DFT results

Crystal; Symmetry; Case; Method; Remark; Result; measured
rhombohedral Ti2GeN; R-3m; -; WC; -; "density of states within about 0.2 eV of the Fermi level 0.647 states/eV per atom; mean Fermi velocity 3.948 10⁵ m/s"; -
Ti3O; Cmmm; -; WC; -; "density of states within about 0.2 eV of the Fermi level 0.524 states/eV per atom; mean Fermi velocity 3.098 10⁵ m/s"; -
tetragonal NaAgC2; P4/mmm; -; PBE0; without LO-TO splitting; top optical phonon 2059 cm-1; highest zone-centre phonon = 1965 cm⁻¹ (powder, Raman)
In6WO12; R-3; -; B3LYP; -; calculated band gap 4.0 eV; -
tetragonal Ir2InGe; P4/mmm; -; HSE06; -; "elastic constant C13 140.7 GPa; elastic constant C33 349.3 GPa; elastic constant C44 19.45 GPa; Poisson's ratio (Hill average) 0.394; longitudinal speed of sound in a polycrystal 4.277 km/s; transverse speed of sound in a polycrystal 1.790 km/s"; -
tetragonal ordered Rb0.5K0.5CaP; P4mm; lattice fixed to that of RbKCa2As2; GGA-PBEsol; without LO-TO splitting; top optical phonon 232 cm-1; -
TiNi2P2; I4/mmm; -; PET-OMat-S (machine-learned potential); -; "shear modulus (Hill average) 48.17 GPa; Young's modulus (Hill average) 132.8 GPa; elastic constant C11 284.4 GPa; elastic constant C12 115.5 GPa; elastic constant C13 139.1 GPa; elastic constant C33 286.3 GPa"; -
δ-Al3Ni2; P-3m1; -2% uniaxial strain along [11-20]; optB88-vdW; -; density of states within about 0.2 eV of the Fermi level 0.258 states/eV per atom; -